formula, space group, system, functional, calculated band gap [eV], measured
orthorhombic O₅Ta₂, Pmmn, +3% axial strain in the [010] direction, MN15, 5.5, "unstrained O5Ta2 (Amm2): band gap 4.0 eV (powder, diffuse reflectance)"
In2BP3, I-4m2, -0.5% biaxial strain in the (001) plane, HSE06, 1.1, -
orthorhombic AsCuTe, Pnma, -, PBEsol, 0.0, -
monoclinic Ba₂Cl₃I, Cm, -, HSE06, 5.3, -
monoclinic Cu₃Sn₄, C2/m, "[100], [010] shear strain component = +3.38%", HSE12, 0.0, -
tetragonal AgIn₂Ti₂Zr, I4/mmm, -, PBEsol, 0.0, -
cubic La₃OZn, Pm3̄m, in the unit cell of MgLa₃O, HSE06, 0.0, -
V4TeSe, Imma, -, PBEsol+DMFT, 0.0, -
PtAu3, C2/m, -, HISS+SOC, 0.0, -
rhombohedral Cl₆Rb₃Y, R3̄, -, AM05, 5.3, -
half-Heusler PdSnZr, -, +2% equibiaxial strain in (111), SCAN0, 1.3, -
orthorhombic AlN₃Y₂, Immm, +0.8% equibiaxial strain in (010), HSE06, 1.6, -